{"compound": "tetragonal Rb2NbSeCl5", "space_group": "I4mm", "system": "neutral niobium-site vacancy (V_Nb), 36-atom host supercell", "method": "DD-RSH-CAM", "computed largest spacing between adjacent energy levels near the Fermi level [eV]": 3.281, "computed energy gap between occupied and unoccupied states [eV]": 3.281, "total spin moment per cell [μ_B]": 1, "highest spin moment of any atom [μ_B]": 0.414}
{"compound": "CaAl2O4", "space_group": "P21/m", "system": "Sr substituting for Ca, 1 in 4", "method": "r2SCAN+D3(BJ)", "computed largest spacing between adjacent energy levels near the Fermi level [eV]": 5.602, "computed energy gap between occupied and unoccupied states [eV]": 5.602}
{"compound": "rhombohedral Ca3ZnMnO6", "space_group": "R-3c", "experiment": "ordered moment 2.43 μB (for Mn, neutron powder diffraction)", "method": "HSE06", "remark": "not the ground state", "computed largest spacing between adjacent energy levels near the Fermi level [eV]": 4.215, "computed energy gap between occupied and unoccupied states [eV]": 4.215, "highest spin moment of any atom [μ_B]": 2.740}
{"compound": "trigonal Cs2LiIrBr6", "space_group": "P-3m1", "system": "substitutional chlorine impurity at the bromine site (Cl_Br), 1 of 18 replaced", "method": "DD-RSH-CAM", "computed largest spacing between adjacent energy levels near the Fermi level [eV]": 5.251, "computed energy gap between occupied and unoccupied states [eV]": 5.251}
{"compound": "monoclinic Rb4AuICl2", "space_group": "P2/m", "system": "substitutional bromine impurity at the chlorine site (Br_Cl) (site 2 of 2), 1 of 8 replaced", "method": "HSE06", "computed largest spacing between adjacent energy levels near the Fermi level [eV]": 3.725, "computed energy gap between occupied and unoccupied states [eV]": 3.725}
{"compound": "Sr2SnO4", "space_group": "Cmce", "system": "Re substituting for Sn, 1 in 4", "experiment": "undoped Sr2SnO4 (Cmce): optical gap 4.6 eV (roughly, at an unstated temperature, by optical absorption)", "method": "r2SCAN", "remark": "doubtful", "computed largest spacing between adjacent energy levels near the Fermi level [eV]": 2.076}
{"compound": "FeGe2", "space_group": "P42/mnm", "experiment": "FeGe2 (I4/mcm): band gap 0 eV (metallic, no gap)", "method": "HSE06", "remark": "doubtful", "computed largest spacing between adjacent energy levels near the Fermi level [eV]": 0.558, "computed energy gap between occupied and unoccupied states [eV]": 0.558}
{"compound": "trigonal TiSn4Se10", "space_group": "P-3m1", "method": "HSE06+D3(BJ)", "computed largest spacing between adjacent energy levels near the Fermi level [eV]": 0.542, "computed energy gap between occupied and unoccupied states [eV]": 0.542}
{"compound": "beta-magnesium molybdate", "experiment": "band gap 4.97 eV (single crystal, optical absorption edge)", "method": "MGGAC", "computed largest spacing between adjacent energy levels near the Fermi level [eV]": 4.449, "computed energy gap between occupied and unoccupied states [eV]": 4.449}
{"compound": "monoclinic KGeF2Cl", "space_group": "P21/m", "system": "neutral interstitial potassium (K_i), 40-atom host supercell", "method": "SCAN+rVV10", "computed largest spacing between adjacent energy levels near the Fermi level [eV]": 3.406, "computed energy gap between occupied and unoccupied states [eV]": 0.000}
{"compound": "rhombohedral CdAlSbTe", "space_group": "R3m", "system": "substitutional zinc impurity at the cadmium site (Zn_Cd), 1 of 7 replaced", "method": "HSE06", "computed largest spacing between adjacent energy levels near the Fermi level [eV]": 1.750, "computed energy gap between occupied and unoccupied states [eV]": 1.750}
{"compound": "rhombohedral Mg2BeCdS4", "space_group": "R3m", "system": "neutral beryllium-site vacancy (V_Be) (site 1 of 2), 64-atom host supercell", "method": "DD-r2SCANH", "computed largest spacing between adjacent energy levels near the Fermi level [eV]": 1.835, "computed energy gap between occupied and unoccupied states [eV]": 1.685, "total spin moment per cell [μ_B]": 2, "highest spin moment of any atom [μ_B]": 0.443}
{"compound": "InCrS3", "system": "neutral chromium-on-indium antisite (Cr_In) in a sheet, 20-atom host supercell", "method": "WC", "computed largest spacing between adjacent energy levels near the Fermi level [eV]": 0.526, "computed energy gap between occupied and unoccupied states [eV]": 0.526}
{"compound": "SnGeSi2O8", "space_group": "P2", "system": "neutral O vacancy (site 1 of 4), 24-atom cell", "method": "HSE06", "computed largest spacing between adjacent energy levels near the Fermi level [eV]": 3.705, "computed energy gap between occupied and unoccupied states [eV]": 3.705}
{"compound": "rhombohedral BaLaNO", "space_group": "R3m", "method": "M06", "computed largest spacing between adjacent energy levels near the Fermi level [eV]": 2.657, "computed energy gap between occupied and unoccupied states [eV]": 2.657}
{"compound": "trigonal Mo3S5Se", "space_group": "P3m1", "system": "neutral sulfur-on-selenium antisite (S_Se), 36-atom host supercell", "method": "DD-RSH-CAM", "computed largest spacing between adjacent energy levels near the Fermi level [eV]": 1.114, "computed energy gap between occupied and unoccupied states [eV]": 1.114}
{"compound": "tetragonal Ga5AlP6", "space_group": "P-4m2", "method": "HISS", "computed largest spacing between adjacent energy levels near the Fermi level [eV]": 2.529, "computed energy gap between occupied and unoccupied states [eV]": 2.529}
{"compound": "monoclinic Zn6STe5", "space_group": "Pm", "method": "HSE06", "computed largest spacing between adjacent energy levels near the Fermi level [eV]": 1.748, "computed energy gap between occupied and unoccupied states [eV]": 1.748}
{"compound": "trigonal ordered Cd0.875Zn0.125Se0.625Te0.375", "space_group": "P3m1", "system": "neutral tellurium-on-cadmium antisite (Te_Cd) (site 7 of 7), 48-atom host supercell", "method": "HSE06", "computed largest spacing between adjacent energy levels near the Fermi level [eV]": 1.013, "computed energy gap between occupied and unoccupied states [eV]": 1.013}
{"compound": "monoclinic ordered In0.25Al0.75As0.5Sb0.5", "space_group": "Cm", "method": "r2SCAN+rVV10", "computed largest spacing between adjacent energy levels near the Fermi level [eV]": 0.932, "computed energy gap between occupied and unoccupied states [eV]": 0.932}
{"compound": "tetragonal Ba3InS4Cl", "space_group": "I4/mcm", "system": "neutral barium-site vacancy (V_Ba) (10-fold site), 36-atom host supercell", "method": "r2SCAN", "computed largest spacing between adjacent energy levels near the Fermi level [eV]": 3.299, "computed energy gap between occupied and unoccupied states [eV]": 0.000}
{"compound": "Zn8SSe7", "space_group": "R3m", "system": "neutral Se vacancy (site 5 of 7), 48-atom cell", "method": "HSE06", "computed largest spacing between adjacent energy levels near the Fermi level [eV]": 2.372, "computed energy gap between occupied and unoccupied states [eV]": 2.372}
{"compound": "Bi2Te3 (dibismuth tritelluride)", "system": "atomically thin sheet", "method": "r2SCAN", "computed largest spacing between adjacent energy levels near the Fermi level [eV]": 1.324, "computed energy gap between occupied and unoccupied states [eV]": 1.324}
{"compound": "modified spinel zinc orthosilicate", "system": "substitutional gold impurity at the silicon site (Au_Si), 1 of 4 replaced", "experiment": "undoped Zn2SiO4 (willemite, R-3): band gap 5.4 eV", "method": "HSEsol", "computed largest spacing between adjacent energy levels near the Fermi level [eV]": 1.843, "computed energy gap between occupied and unoccupied states [eV]": 1.176, "total spin moment per cell [μ_B]": 1, "highest spin moment of any atom [μ_B]": 0.343}
{"compound": "K3FeO2", "space_group": "P41212", "system": "S substituting for O, 1 in 8", "method": "r2SCAN", "computed largest spacing between adjacent energy levels near the Fermi level [eV]": 1.118, "computed energy gap between occupied and unoccupied states [eV]": 1.118}
{"compound": "tetragonal ordered TiPtGe0.25Si0.75", "space_group": "I-42m", "system": "substitutional arsenic impurity at the silicon site (As_Si) (site 2 of 2), 1 of 6 replaced", "method": "HSE06", "computed largest spacing between adjacent energy levels near the Fermi level [eV]": 1.557, "computed energy gap between occupied and unoccupied states [eV]": 0.000}
{"compound": "hexagonal BaTiO3", "space_group": "P63/mmc", "experiment": "BaTiO3 (perovskite): band gap 3.2 eV (approximate, undoped)", "method": "N12-SX", "computed largest spacing between adjacent energy levels near the Fermi level [eV]": 3.332, "computed energy gap between occupied and unoccupied states [eV]": 3.332}
{"compound": "trigonal ordered Hf0.75Zr0.25S1.25Se0.75", "space_group": "P3m1", "system": "neutral sulfur-on-selenium antisite (S_Se) (site 2 of 3), 36-atom host supercell", "method": "HSE06+D3(BJ)", "computed largest spacing between adjacent energy levels near the Fermi level [eV]": 0.803, "computed energy gap between occupied and unoccupied states [eV]": 0.803}
{"compound": "triclinic RbSbS2", "space_group": "P-1", "system": "substitutional selenium impurity at the sulfur site (Se_S) (site 3 of 4), 1 of 16 replaced", "method": "HSE06", "computed largest spacing between adjacent energy levels near the Fermi level [eV]": 2.744, "computed energy gap between occupied and unoccupied states [eV]": 2.744}
{"compound": "trigonal ordered CrS1.5Se0.5", "space_group": "P3m1", "method": "HSE06", "computed largest spacing between adjacent energy levels near the Fermi level [eV]": 0.628, "computed energy gap between occupied and unoccupied states [eV]": 0.628}
{"compound": "trigonal Ba3Ti2MnO9", "space_group": "P-3m1", "system": "neutral interstitial oxygen (O_i), 45-atom host supercell", "method": "HSE06", "computed largest spacing between adjacent energy levels near the Fermi level [eV]": 2.743, "computed energy gap between occupied and unoccupied states [eV]": 2.743, "total spin moment per cell [μ_B]": 9, "highest spin moment of any atom [μ_B]": 2.750}
{"compound": "orthorhombic Ba2BiInSe5", "space_group": "Cmc21", "system": "substitutional titanium impurity at the bismuth site (Ti_Bi), Ti doping level: 16.7%", "experiment": "undoped Ba2BiInSe5 (Cmc21): band gap 1.4 eV", "method": "HSE06", "computed largest spacing between adjacent energy levels near the Fermi level [eV]": 1.626, "computed energy gap between occupied and unoccupied states [eV]": 1.626, "total spin moment per cell [μ_B]": 1, "highest spin moment of any atom [μ_B]": 0.896}